* M-GdNbO4: r2SCAN net spin moment 0.00 μB per atom
* La11Se8S8 (C2): r2SCAN incompressibility 59 GPa
* zinc sulfide Zn24S23 (Cm): r2SCAN volume per atom 19.5 Å^3/atom
* indium aluminum oxide InAl3O6 (R3), interstitial hydrogen atom (H_i): r2SCAN (remark: may include the filling of a band) binding energy of a single interstitial H atom -3.13 eV
* Lu2CrO6 (Pc): HSE06 calculated band-gap energy 3.16 eV
* zinc-blende BP (F-43m), interstitial hydrogen atom (H_i): r2SCAN+rVV10 change in total magnetization of the cell upon insertion of one H atom 0.99 μB
* Ga2Al2Ge4TeSe3 (R3m): r2SCAN shear modulus μ 17 GPa, elastic modulus 43 GPa
* CuAl3P2Se2 (Pmc21): HSE06 calculated smallest direct gap 2.11 eV, volumetric mass density 3.57 g cm⁻³, decomposition energy (negative if stable) 10 meV/atom
* SrCaCeIrO6 (P21): r2SCAN+U net spin moment 0.10 μB per atom
* V3(PO4)2 (P4332): HSE06 net spin moment 0.00 μB per atom
* cesium titanium oxide Cs3Ti8O16 (Cm): r2SCAN ΔHf -3.06 eV atom⁻¹
* HgInAlS4 (I-4): r2SCAN volume per atom 24.2 Å^3/atom
* CuUO3Cl (Imma): r2SCAN+rVV10 shear modulus μ 26 GPa, elastic modulus 68 GPa
* Na2MoO4 (Fd-3m): G₀W₀@r2SCAN calculated Eg,dir − Eg (G0W0, no excitonic effects) 0.02 eV
* La8Sn3BiON2F (101) (P21): RPBE RPBE molecular adsorption energy of NH3 -0.70 eV
* nickel cobalt telluride NiCo3Te8 (P2/m): r2SCAN net spin moment 0.13 μB per atom
* Sn2GeO6 (121) (Pbcn): r2SCAN+rVV10 surface formation energy 1.74 J m⁻²
* Cs2PdTe2 (Immm): r2SCAN+rVV10 ΔHf -0.98 eV atom⁻¹
* La-Ni-Al compound LaNi2Al3 (P6/mmm): r2SCAN calculated band-gap energy 0.00 eV
* actinium vanadium oxide AcVO4 (Pna21): r2SCAN ΔHf -3.30 eV atom⁻¹
* CaLuHfO3N (Pnma): PBE0 calculated smallest direct gap 4.53 eV, calculated SOC-corrected band gap 4.46 eV, volumetric mass density 8.68 g cm⁻³, decomposition energy (negative if stable) 18 meV/atom
* Ag2MgGeO4 (C2/m): r2SCAN incompressibility 141 GPa
* magnesium molybdenum silicide MgMo2Si2 (P4/mbm): r2SCAN ΔHf -0.35 eV atom⁻¹
* copper gallium chloride CuGaCl4 (P-42c): HSE06 calculated smallest direct gap 3.83 eV, volumetric mass density 2.81 g cm⁻³, decomposition energy (negative if stable) -43 meV/atom
* Zr19O4N17 (0001) (R3m): r2SCAN surface formation energy 0.07 J m⁻²
* In5As3P2 (C2): evGW0 from r2SCAN minimum direct band gap (evGW0) 0.73 eV [expt.: In5As3P2 (alloy, F-43m): band gap = 0.79 eV (film, 77 K, photoluminescence)]
* Y-Pd-In compound Y6Pd16In7 (Fm-3m): r2SCAN volumetric mass density 9.02 g cm⁻³, decomposition energy (negative if stable) 40 meV/atom, E_coh 4.49 eV atom⁻¹, DOS at EF 0.50 per eV per atom
* titanium copper silicide Ti3CuSi3 (Cmcm), (114) slab: r2SCAN E_vac − EF 4.37 eV
* Lu-Ni-Ag compound LuNiAg (Cmcm): r2SCAN volumetric mass density 10.52 g cm⁻³, decomposition energy (negative if stable) 24 meV/atom, E_coh 4.31 eV atom⁻¹, DOS at EF 0.62 per eV per atom
* Pd-Cu-Ag compound Pd2CuAg (P4/mmm): r2SCAN shear modulus μ 48 GPa, elastic modulus 130 GPa
* Cu13Ge2 (P-1): r2SCAN ΔHf 0.02 eV atom⁻¹
* FeSi-type RuSi (P213): r2SCAN volume per atom 13.0 Å^3/atom